Calculated properties

lithium fluoride [#225] | BEEF-vdW | isotropic shear modulus 45.7 GPa | isotropic Young's modulus 111 GPa | isotropic Poisson's ratio 0.212 | elastic constant C11 102 GPa | elastic constant C12 45.2 GPa | elastic constant C13 45.2 GPa [lab value: shear modulus = 48 GPa (cubic, polycrystal, 293 K), Young's modulus = 110 GPa, Poisson's ratio = 0.22 (rocksalt, single crystal), C11 = 113.97 GPa (NaCl type, single crystal, 298 K, adiabatic), C12 = 46 GPa (cubic, single crystal, 298 K)]
ytterbium titanate [#227] | r²SCAN+rVV10 | isotropic shear modulus 113 GPa | isotropic Young's modulus 286 GPa | isotropic Poisson's ratio 0.271 | elastic constant C11 372 GPa | elastic constant C12 126 GPa | elastic constant C13 126 GPa
gadolinium gallium garnet [#230] | r²SCAN+D4 | isotropic shear modulus 87.5 GPa | isotropic Young's modulus 225 GPa | isotropic Poisson's ratio 0.288 | elastic constant C11 290 GPa | elastic constant C12 121 GPa | elastic constant C13 121 GPa [lab value: shear modulus = 88 GPa (garnet, single crystal, average from measured elastic constants, Brillouin scattering), Young's modulus = 222 GPa (garnet), Poisson's ratio = 0.28 (garnet, single crystal), C11 = 285.9 GPa (garnet, single crystal, 293 K, sample labelled [110]), C12 = 116.01 GPa (garnet, single crystal, 293 K)]
magnesium aluminum oxide spinel [#227] | optB86b-vdW | isotropic shear modulus 99.1 GPa | isotropic Young's modulus 253 GPa | isotropic Poisson's ratio 0.276 | elastic constant C11 264 GPa | elastic constant C12 151 GPa | elastic constant C13 151 GPa [lab value: shear modulus = 108.3 GPa (spinel, 298 K), Young's modulus = 238 GPa (ceramic), Poisson's ratio = 0.26 (spinel, polycrystal, 293 K), C11 = 282 GPa (single crystal), C12 = 155.4 GPa (spinel, 293 K)]
siderite (ferrous carbonate) [#167] | revTPSS | isotropic shear modulus 45.9 GPa | isotropic Young's modulus 122 GPa | isotropic Poisson's ratio 0.329 | elastic constant C11 221 GPa | elastic constant C12 111 GPa | elastic constant C13 79.9 GPa [lab value: shear modulus = 51 GPa (siderite), Poisson's ratio = 0.32 (siderite, isotropic polycrystal average), C11 = 229 GPa (by Brillouin spectroscopy), C12 = 112 GPa (by Brillouin spectroscopy), C13 = 75 GPa (by Brillouin spectroscopy); FeCO3 (siderite, R-3c): Young's modulus = 125 GPa (film, 298 K, average, polycrystalline corrosion scale grown on carbon steel, Vickers micro-indentation)]
rock-salt SnTe [Fm-3m] | DFT-PBE | isotropic shear modulus 28.0 GPa | isotropic Young's modulus 68.2 GPa | isotropic Poisson's ratio 0.220 | elastic constant C11 115 GPa | elastic constant C12 3.2 GPa | elastic constant C13 3.2 GPa [lab value: shear modulus = 20.8 GPa (isotropic average of measured elastic constants), Young's modulus = 51.2 GPa (ultrasonic pulse echo), Poisson's ratio = 0.267 (isotropic average of measured elastic constants), C11 = 109.3 GPa (298 K), C12 = 2.1 GPa (298 K)]
orthorhombic calcium tin oxide | LAK | isotropic shear modulus 87.3 GPa | isotropic Young's modulus 222 GPa | isotropic Poisson's ratio 0.271 | elastic constant C11 292 GPa | elastic constant C12 97.4 GPa | elastic constant C13 116 GPa [lab value: shear modulus = 89.3 GPa (powder, ultrasonic interferometry)]
ErPdBi [F-43m] | rev-vdW-DF2 | isotropic shear modulus 39.2 GPa | isotropic Young's modulus 102 GPa | isotropic Poisson's ratio 0.304 | elastic constant C11 136 GPa | elastic constant C12 62.7 GPa | elastic constant C13 62.7 GPa [lab value: Young's modulus = 110 GPa (half-Heusler, polycrystal, spark plasma sintered, PEM)]